HSE06 predicts that NbO$_2$Sr (R-3m) has an E$_{form}$ of -1.93 eV/atom. HSE06 gives HgIn4Sb4S (R3m) (+2% uniaxial strain along [1-100]) an atomic volume of 33.8 Å³/atom. HSE06 predicts that PtSiTi (F-43m) has a calculated band-gap energy of 1.70 eV. vdW-DF-C09 gives C$_2$CsKPd (P3m1) (remark: without LO-TO splitting) a maximum zone-center phonon frequency (no LO-TO splitting) of 1828 cm⁻¹. r²SCAN gives Al$_2$Zn$_3$ (I4/mmm) a density of electronic states g(E) within roughly 0.2 eV on either side of the Fermi level of 0.262 states/eV per atom, an orientationally averaged unscreened plasma frequency of 10.94 eV, a free-carrier plasma energy in the ab plane of 11.20 eV, an unscreened plasma frequency along c of 10.40 eV, a ⟨ρλ⟩ (orientational average) of 6.642 10⁻¹⁶ Ω m² and a basal-plane resistivity scaling figure of merit (ρ$_{0λ}$) of 6.378 10⁻¹⁶ Ω m². MACE-MPA-0 (machine-learned potential) gives GeLa$_2$Pd$_2$ (Immm) an atomic volume of 23.2 Å³/atom. HSE06 predicts that Y2Ir3Ga (R-3m) has an atomic volume of 17.7 Å³/atom. HSE06 gives STi (P6$_3$/mmc) ([11-20]–[1-100] shear strain: +3%) (remark: without LO-TO splitting) a maximum zone-center phonon frequency (no LO-TO splitting) of 355 cm⁻¹. SCAN predicts that layered hexagonal MgMoN$_2$ (under biaxial strain of +1.6% in the (11-20) plane) has a calculated direct gap E$_g$,dir of 1.700 eV. r2SCAN+D3(BJ) gives AuN2Te (P-1) a calculated band-gap energy of 1.13 eV. vdW-DF-cx gives Hf$_2$KN$_3$ (P-3m1) an atomic volume of 13.6 Å³/atom. PBEsol+DMFT gives InPd$_2$Zr (Fm-3m) a largest long-lived d-shell local moment in the paramagnetic state of 0.023 Bohr magnetons, a max. instantaneous d moment of 0.757 Bohr magnetons and a quasiparticle mass enhancement of 1.016. r²SCAN predicts that CuNa$_2$RbSe$_2$ (I4mm) has a threshold energy for strong absorption (10 per micrometer) of 3.468 eV, a reflectance R at λ = 589 nm of 12.95 %, a refractive index at 589 nm of 2.124, an Im(ñ) at 589 nm of 0.000, a refractive index at 193 nm of 1.344 and an Im(ñ) at 193 nm of 1.258. HSE06 predicts that F$_6$Fr$_2$Hf (P-3m1) has an effective mass of electrons of 0.42 mₑ. PBEsol gives V6Mo (R-3) (-1.5% biaxial strain in the (0001) plane) a lowest zone-center optical phonon frequency (negative if imaginary) of 158.3 cm⁻¹. RPA@r2SCAN gives Al$_2$As$_2$InSb (P3m1) an E$_{form}$ of -0.41 eV/atom. DD-r2SCANH gives AlGa$_2$N$_3$ (P3m1) a calculated band-gap energy of 4.15 eV. As measured, AlGa2N3 (alloy, P63mc) has a band gap of 4.09 eV (film, photoluminescence peak). PBEsol predicts that Cu$_2$Mg$_3$Rh (P4/mmm) has a C33 of 102.3 GPa, a C44 of 67.95 GPa, a VRH Poisson's ratio of 0.302, a polycrystalline longitudinal sound velocity of 5.040 km/s, a transverse acoustic velocity v$_T$ in polycrystalline form of 2.684 km/s and a Debye temperature derived from elastic moduli of 362.6 K. PET-OMAD-S (machine-learned potential) gives Cd$_4$SeTe$_3$ (Pm) (under biaxial strain of -1.5% in the (001) plane) an atomic volume of 32.2 Å³/atom. MACE-MPA-0 (machine-learned potential) predicts that CoGePtSi (Pmn2$_1$) has a bulk modulus B of 163 GPa. r²SCAN predicts that Al$_2$TaW (Cmmm) has a ρ$_{calc}$ of 10.94 g/cc, a mean nearest-neighbour (NN) spacing of 2.765 Å, a cell length a of 5.530 Å, a b lattice parameter of 8.304 Å, a c of 2.769 Å and a W-site bond length averaged over the 12 nearest neighbours of 2.824 Å. PBEsol gives AlPd$_2$Sr (P6$_3$/mmc) a C33 of 72.30 GPa, a C44 of 23.06 GPa, a VRH Poisson's ratio of 0.291, a polycrystalline longitudinal sound velocity of 3.954 km/s, a transverse acoustic velocity v$_T$ in polycrystalline form of 2.147 km/s and a Debye temperature derived from elastic moduli of 257.1 K. PBEsol predicts that Fe$_2$NiTe$_3$ (R-3c) (remark: doubtful: the cell and its end members may not have kept one structure) has a mixing energy relative to FeTe and NiTe in the P63/mmc structure of 10.22 meV atom⁻¹. HSE06 predicts that Mo$_3$Nb$_2$ (R-3m) has a bulk modulus B of 243 GPa.